Computed values

LaB₄N₅ [P2₁], (102̄) face; r2SCAN+rVV10; surface energy 0.80 J/m²
LaPd [I4₁/amd], point defect Hᵢ; GGA-PBE; binding energy of one added H atom 0.55 eV; volume that one added H atom takes up 1.3 Å³; change of the cell's net moment with one H atom added 0.00 μB
anti-CdI2-type tantalum hemicarbide; r²SCAN; density 14.99 g/cm³; cohesive energy 8.54 eV/atom; states at Fermi level 0.21 per eV per atom; vs lab value: density = 15.1 g/cm³ (298 K); Ta2C (hexagonal): cohesive energy = 8.58 eV per atom (atomization energy from thermochemical data at 298 K)
Tl8Si3Te3Se7 [P-1]; r2SCAN+rVV10; magnetic moment 0.00 μB per atom
K₆Gd₄O₉ [P2/m]; r²SCAN; volume 18.0 Å³ per atom
strontium disulfide (SrS₂) [I4/mcm]; DD-RSH-CAM with spin-orbit coupling; calculated band gap 2.96 eV; vs lab value: SrS2 (C2/c): band gap = 2.47 eV (nanostructure, diffuse reflectance)
TlScF6 [R-3]; r2SCAN+rVV10; density 5.28 g/cm³; energy above competing phases 41 meV/atom; cohesive energy 4.62 eV/atom
La₃Ni₄I [P6̄m2]; r2SCAN+rVV10; volume 23.1 Å³ per atom
PrZrGe [I4/mmm]; r2SCAN+rVV10; volume 24.9 Å³ per atom
CsIn₂TaO₆ [Cmcm]; a learned potential, which relaxed it where DFT didn't; volume, as a learned potential alone relaxes it 18.77 Å³ per atom; formation energy, as a learned potential alone relaxes it -2.248 eV per atom; energy above rivals, as a learned potential alone relaxes it 145 meV per atom
ScRhGe [Pnma], (100) face; r²SCAN; surface energy 1.82 J/m²
elpasolite cesium silver indium chloride, (110) face; r2SCAN+rVV10; surface energy 0.33 J/m²
ScZr₂Po₄Te₂ [P2/m]; r2SCAN+rVV10; magnetic moment 0.00 μB per atom
Pt₃Si [C2/m], (110) face; RPBE; adsorption energy of H by RPBE -0.41 eV; adsorption energy of S by RPBE -0.97 eV; adsorption energy of H less that of S by RPBE 0.55 eV
W₂CO₂ [P6̄m2], (101̄2) face; r²SCAN; surface energy 2.91 J/m²
yttrium oxyfluoride (YOF) [P4̄3m]; r²SCAN; volume 13.2 Å³ per atom; vs lab value: YOF (R-3m): volume = 13.10 Å³/atom (diffraction)
V₃AlH [Pm3̄m]; r2SCAN+rVV10; formation energy -0.25 eV per atom
ScCoNiSi₂ [P4/nmm]; r²SCAN; magnetic moment 0.00 μB per atom
Si: the Si(001) surface with 1 B, 2 Cl and 3 Si added, structure e416d8; PBEsol; energy from the start -2.93 eV
LuMg₂ Laves phase; r²SCAN; magnetic moment 0.00 μB per atom
BBO (BaB₂O₄) [I422]; r²SCAN; magnetic moment 0.00 μB per atom
PtZn [Pm3̄m]; r²SCAN; density 15.30 g/cm³; cohesive energy 4.15 eV/atom; states at Fermi level 0.463 per eV per atom
Pt/Co/Ir(111) at +1% strain; PBE; d-band centre -2.52 eV; lowest exchange energy with the second layer 0.86 eV; height of OH above the scaling line 0.34 eV; overpotential of oxygen reduction 0.417 V; overpotential of hydrogen evolution 0.05 V
ZnPdCl₄ [C2/c], point defect Li_Zn; the study of a defect (r2SCAN, against HSE06's band edges, with one trapped carrier's self-interaction removed); defect's formation energy in mid-gap, under the growth that favours it 0.75 eV
lanthanum metaborate (LaB₃O₆) [C2/c]; r²SCAN; volume 10.6 Å³ per atom; vs lab value: volume = 10.53 Å³/atom (diffraction)
Pb2Ti7SnO20 [P2/c]; r2SCAN+rVV10; formation energy -2.76 eV per atom
barium disilicate (BaSi₂O₅) [Pmn2₁], (010) face; r2SCAN+rVV10; ionization energy 5.03 eV
Li₂PdH₂ [I4/mmm]; r²SCAN; formation energy -0.47 eV per atom
Sc2Ni3Sn2 [P-4m2]; r²SCAN; volume 16.8 Å³ per atom
Li₂ZnO₂ [P4̄m2]; r²SCAN; magnetic moment 0.00 μB per atom
BaGa2H2 [P-3m1], (0001) surface; r2SCAN+rVV10; surface energy 0.93 J/m²
Li2P2S6 [C2/m]; r2SCAN+D4; density 2.17 g/cm³; energy above competing phases 16 meV/atom